According to r²SCAN, an In atom (bonded to 5 O; 2.48 Å from the defect) at interstitial H (charge +1; as a hydroxyl; nearest metals In at 2.5 Å, In at 2.7 Å, In at 2.7 Å, Ga at 2.7 Å and Ga at 2.8 Å) in InGaZnO4 in the amorphous state (remark: not checked against measurements; a learned potential made the glass; without the cell's charged background, about 0.2 eV higher per unit of positive charge; with the core hole its sign may differ) has an In 1s BE shift (initial state only) vs. mean In BE of the defect-free film of 0.10 eV and an initial-state contribution to the In 1s binding energy shift, referenced to the same atom with no defect present of 0.38 eV.

At the HSE06 on r2SCAN geometries level, an O atom (neighbours Ga at 1.85 Å (which has 5 O), In at 2.12 Å (5 O), In at 2.12 Å (4 O); 3.27 Å from the defect) at an O vacancy (charge +1; the missing O was bonded to 3 In and 1 Zn; nearest metals In at 1.9 Å, In at 2.1 Å, In at 2.7 Å, Zn at 2.7 Å and In at 3.6 Å) in amorphous In-Ga-Zn-O (In:Ga:Zn = 5:1:3) (remark: not checked against measurements; a learned potential made the glass; it may ionize in a larger cell; this form is never the stable one in HSE06) shows a ¹⁷O Fermi contact term of -38.1 MHz, a ¹⁷O hyperfine coupling Axx (smallest-magnitude principal value) of -27.7 MHz, a ¹⁷O hyperfine coupling Ayy (intermediate-magnitude principal value) of -27.8 MHz and a largest-magnitude principal value of the ¹⁷O hyperfine tensor of -58.7 MHz.

At the ωB97X-D3(BJ) level, gaseous Hf(OSi(NH2)3)(CH3O)2Cp shows a molecular dipole moment of 1.48 D.

According to rev-vdW-DF2, Ti5Si4 [P41212] (remark: not checked against measurements) has a ΔGf(200 °C), harmonic approximation of -0.766 eV per atom, a ΔGf(300 °C), harmonic approximation of -0.761 eV per atom and a ΔGf(400 °C), harmonic approximation of -0.757 eV per atom.

At the r2SCAN+rVV10//rev-vdW-DF2 level, SiHN(CH3)2 adsorbed at the Ni-terminated (100) face of δ-Ni2Si, with axes b < a < c (remark: the same calculation in rev-vdW-DF2 missed its lab check) shows a formation energy (gas-phase reference states: CH4, NH3, SiH4, H2) of -0.30 eV.

According to r2SCAN+rVV10, an unsupported (011) nanosheet comprising 8 cationic layers of orthorhombic Pca21-ZrO2 (polar axis c, with 1 × (O²⁻ added on the positive face and O²⁻ taken off on the negative face) per 38 Å² cell) (remark: not checked against measurements; it may have no barrier to the lower form; only metastable; the k-mesh can miss a band edge) has an E_vac − E_CBM(bulk) at the positive polar face of 2.84 eV and an EA (bulk band edge, negative polar face) of 1.40 eV.

At the DD-PBE0 level, hydrogen interstitial (H_i) in amorphous In-Zn oxide with In:Zn = 1:1 (averaged over sites) (remark: a learned potential made the glass; not checked against measurements; some of its traps are shallow in r2SCAN, and may ionise in a larger cell) shows a trap depth Ec − Et (-1/+1) of -0.67 eV, a (+1/-1) charge transition level below the conduction band minimum, after any downhill hop in each charge state of -0.66 eV and a depth of the (+1/-1) level below the conduction band edge with only the hydride included in charge state -1 of -0.91 eV.

According to CCSD(T)//ωB97X-D3(BJ), the gas-phase dissociative electron attachment e⁻ + C2HF → C2F + H⁻ (parent molecule: fluoroacetylene) (remark: not checked against measurements) has an Eth (thermochemical, 0 K) of 5.02 eV.

According to CCSD(T)-corrected RPA+rSE//r2SCAN+rVV10, SiMe3(NMe2) adsorbed on amorphous Si3N4 with 4.3 NH2 and 4.3 NH per nm² (molecular adsorption, coverage 0.86 nm⁻²) (remark: not checked against measurements; the cluster correction is less sure than usual; one small patch, and a learned potential made the glass; the surface is metastable, as it has a lower form) has a ΔE_ads (negative means binding) of -0.60 eV.

At the LAK + Landauer transport level, Cu-decorated Σ5 (210)[001] symmetric tilt GB in face-centred cubic Al (interstitial solute, areal density 5.61 nm⁻²) (remark: the same calculation in r2SCAN missed its lab check on pure metals' clean boundaries; may not be converged) shows an excess specific resistance relative to the clean boundary of -0.025 fΩ m², a RA product of 0.424 fΩ m², an average electron reflection coefficient of 37.0 % and a Landauer conductance divided by cross-sectional area of 0.8724 ×10¹⁵ S/m².

According to PBEsol, Ca1 Pd5 [P6/mmm, #191] has a unit-cell edge length a of 5.2565 Å and a c-axis lattice parameter of 4.3861 Å. As measured, it has a = 5.147, c = 4.224 Å (diffraction).

According to CCSD(T)//PBE0-D3(BJ), the gas-phase reaction AlH2F → AlH + HF (remark: not checked against measurements) has a reaction enthalpy at 298 K of 297.0 kJ mol⁻¹.

According to a mean-field microkinetic model on rev-vdW-DF2 (worse than guessing on published processes), Rh deposition on an Rh(111) substrate by thermal ALD with sequential exposures to Rh(C5H7O2)(CO)2 and HCOOH (doses: 10 Pa for 2 s then 100 Pa for 10 s, with 5 s purges, acac: acetylacetonate) (remark: this model missed its lab check; the model has no sink for the precursor's carbon, so any that stays limits growth; saturation is unsure, as dense layers rebuild the surface; unlimited, CVD-like growth from an endless supply of gas, with solid C favoured) has a net areal density of Rh atoms added per cycle at 300 °C of 2.3 atoms/nm² and a net areal density of Rh atoms added per cycle at 400 °C of 51 atoms/nm².

At the r2SCAN + a Boltzmann size-effect model level, Cu1 S2 [Pnnm, #58] ((101) single crystal, transport along [010], fully diffuse surface scattering (p = 0)) (remark: not checked against measurements; its bulk resistivity comes from a calculation that missed its lab check) shows a resistivity of a 5 nm wide square wire at 295 K of 48.6 uOhm cm, a resistivity of a 10 nm wide square wire at 295 K of 37.2 uOhm cm and a resistivity of a 20 nm wide square wire at 295 K of 31.5 uOhm cm.

According to r2SCAN-D4/SMD//B3LYP-D4, the aqueous-phase reaction Ge(SiH3)2(OH)-GeH3 + HF2⁻ (Ge–Ge cleavage, SiGe cluster model) (3 more waters included explicitly, 1 mol dm⁻³ etchant, proceeds directly with no adduct) (remark: this method missed its lab check; ωB97M-V's barriers for Ge and SiGe are far above those from measured etch rates) has an overall free-energy barrier ΔG‡ (25 °C, largest climb from the reactants or any earlier minimum) of 126.7 kJ mol⁻¹ and a lg(k/s⁻¹) per bond from Eyring theory at 25 °C and c(etchant) = 1 mol/L of -9.4.

According to r²SCAN, Co at a (10-12)[1-210] STGB in hcp Ru (solute in place of Ru, solute density per area 5.84 nm⁻²) (remark: the functionals differ on the solute's moment) has a magnetic moment of the Co solute of 1.61 μB.